Simulation summary

DFT-r2SCAN predicts that the (01$\bar{1}$5) surface plane of rhombohedral Co$_3$Os$_4$ intermetallic (R$\bar{3}$m) has a surface energy of 2.56 J/m².
the study of adsorption in HSE06+D4 (starting from r²SCAN's structures) gives the (102) surface plane of tetragonal copper zinc aluminum selenide (CuZn$_2$AlSe$_4$) (I$\bar{4}$2m) (remark: at this coverage) an adsorption energy of H by HSE06+D4 of 0.67 eV.
DFT-r2SCAN gives the (301) surface of Cu8Ge (I4/mmm) (remark: on (301), next to Cu) a barrier to splitting adsorbed H2O in r2SCAN of 1.23 eV, a barrier to splitting gaseous H2O in r2SCAN of 0.89 eV, an energy of H2O's fragments side by side in r2SCAN of -0.50 eV and a transition-state energy for splitting H2O in r2SCAN of 0.893 eV.
In the lab, Sr3AlAs3 (Cmce) shows a volume of 28.48 Å³/atom (200 K, diffraction). r²SCAN+rVV10 gives orthorhombic strontium aluminum arsenide (Sr$_3$AlAs$_3$) (Cmce) a volume of 28.4 Å³ per atom.
r²SCAN+rVV10 gives monoclinic Sr$_3$Ac$_2$Sn$_4$ intermetallic (P2$_1$/c) a density of 6.20 g/cm³, an energy above competing phases of -34 meV/atom and a cohesive energy of 3.91 eV/atom.
r²SCAN+rVV10 predicts that monoclinic OsIn$_{12}$Zn$_{11}$Ag$_{12}$Se$_{36}$ (Cm) has a formation energy of -0.53 eV per atom.
In the lab, Cu12As4S13 (I-43m) shows a density of 4.642 g/cm³ (tetrahedrite, 298 K, X-ray diffraction). DFT-r2SCAN predicts that tennantite (Cu$_{12}$As$_4$S$_{13}$) has a density of 4.70 g/cm³, an energy above competing phases of 16 meV/atom, a cohesive energy of 3.61 eV/atom and a states at Fermi level of 0.59 per eV per atom.
DFT-r2SCAN predicts that the (10-14) surface of Ca4Bi2O9 (P-3c1) has a surface energy of 1.03 J/m².